* monoclinic In5GaAs6 (Pm): DFT (LDA) density 5.697 g/cm³, mean distance to the nearest neighbour 2.551 Å, lattice constant a 7.311 Å, lattice constant b 4.216 Å, lattice constant c 10.34 Å, β of the conventional cell 90.05 °
* rhombohedral CdZnSeTe(11-20) slab (R3m), 8.6 Å slab: DFT-r2SCAN mean distance to the nearest neighbour 2.514 Å, distance between the film's outermost nuclei 6.917 Å, shortest distance between two atoms 2.383 Å
* rhombohedral WS2, two-dimensional crystal, thickness of 3 layers: rev-vdW-DF2 cleavage energy 0.4 J/m2
* zinc-blende InP: SevenNet-0+D3(BJ) (machine-learned potential) volume 26 Å³/atom; vs experiment: volume = 25.41 Å³/atom (diffraction)
* orthorhombic TiVGe4 (F222), Nb_V, 1 out of 6: DFT-PBEsol substitution energy -0.6 eV
* trigonal Hf2AlRu3 (P-3m1): DFT-PBEsol longitudinal speed of sound in a polycrystal 5.335 km/s, transverse speed of sound in a polycrystal 2.855 km/s, elastic Debye temperature 381.9 K
* trigonal Zn3In2S6 (P3m1), Al_Zn (site 3 of 3), 1 out of 9: rev-vdW-DF2 substitution energy 0.4 eV
* hexagonal ZrS (P63/mmc): DFT (LDA) (remark: doubtful: it includes the strain energy of another functional's geometry) energy of formation -1.9 eV/atom
* AlGaB2N4 (Amm2): DFT-PBE hole mass (harmonic mean over directions) 0.615 m_e, energy of mixing from AlB3N4 and AlGa3N4 in the Amm2 structure 150.6 meV/atom
* MgCuAl2, (001) film, about 14 Å thick, with Ge for the outermost Al: DFT (LDA) density of states within about 0.2 eV of the Fermi level 0.302 states/eV per atom
* sulphohalite (Na6S2O8FCl), neutral Cl_S, 36-atom simulation cell: DFT-PBEsol mean outward shift of the defect site's first shell of neighbours 0.126 Å, largest shift of a host atom 0.126 Å
* monoclinic Mg2STe(010) slab (Cm), 6.5 Å slab: DFT-HSE06 calculated smallest direct gap 3.253 eV
* orthorhombic Ge3Si3N8 (Imm2): DFT-r2SCAN lattice constant a 5.631 Å, lattice constant b 5.654 Å, lattice constant c 7.980 Å
* rhombohedral RhCo(11-20) slab (R-3m), 5.2 Å slab: DFT-PBEsol density of states within about 0.2 eV of the Fermi level 1.425 states/eV per atom, spin polarisation near the Fermi level -26.67 %, largest spin moment on one atom 1.987 μB
* orthorhombic Pb2ZrTiO6 (Amm2): DFT-PBEsol lattice constant a 4.015 Å, lattice constant b 7.998 Å, lattice constant c 8.389 Å, density 8.006 g/cm³, mean distance to the nearest neighbour 2.034 Å, shortest distance between two atoms 1.767 Å
* ZrNi4As2 (P42/mnm), (001) surface, 3.7 Å film: DFT (LDA) calculated band gap 0.0 eV
* B2 IrAl (Pm-3m), Ge_Al, x_Ge = 3.12%: DFT-r2SCAN lattice constant a 2.995 Å, mean distance from the doped site to its 8 nearest neighbours 2.579 Å, change in volume per atom 0.212 %
* O3-type NaCrS2(11-20) slab (R-3m), 7.1 Å slab: BLYP calculated band gap 0.2 eV
* rhombohedral Li9PN2 (R-3m): PET-OMAD-S+D3(BJ) (machine-learned potential) bulk modulus 46 GPa
* monoclinic As2Te3 (C2/m), two-dimensional crystal, 1-layer-thick film: PBE+D3(BJ) hole mass (harmonic mean over directions) 0.289 m_e
* chalcopyrite CuGaSe2, Sn_Ga, 1 out of 8: DFT-PBE lattice constant a 5.711 Å, lattice constant c 11.40 Å, mean distance from the doped site to its 4 nearest neighbours 2.725 Å, change in volume per atom 2.355 %
* Ta3Nb2C5 (R-3m), Hf substituting for Ta (site 1 of 2), 16.7% Hf: r2SCAN+D3(BJ)-ATM+SOC density of states within about 0.4 eV of the Fermi level 0.312 states/eV per atom
* Pb2TeS (P4/mmm), (110) surface, 12.6 Å film: vdW-DF-cx (remark: doubtful: it includes the strain energy of another functional's geometry) surface energy 0.3 J/m2
* monoclinic ZrTiN2O (Cc): DFT-PBE lattice constant a 9.089 Å, lattice constant b 5.415 Å, lattice constant c 5.755 Å